Formula; Space group; Theory; Remark; ΔH_f [eV/atom]; experiment
InGaAs2; P3m1; GGA-PBEsol; -; -0.22; -
Mg3SeTe2; P3m1; PET-OMAD-S+D3(BJ) (machine-learned potential); -; -0.88; -
CoMn4Li3O8; C2/m; PBE+U; -; -2.02; -
TiZrPb2O6; R3m; MACE-MPA-0 (machine-learned potential); -; -2.52; -
CuCo11O16; P2/m; PBE+U; -; -1.34; -
wurtzite BP; P63mc; MACE-MPA-0 (machine-learned potential); -; -0.40; BP (F-43m): formation enthalpy -115 kJ/mol (give or take 0.024, from β-rhombohedral boron and white phosphorus, at 298 K, by fluorine combustion calorimetry)
ZnMg2As2; I4/mmm; PET-OMat-S (machine-learned potential); -; -0.29; -
α-LiH2N; I-4; r²SCAN; doubtful: it includes the strain energy of another functional's geometry; -0.58; formation enthalpy -179.5 kJ/mol (single crystal, 298 K)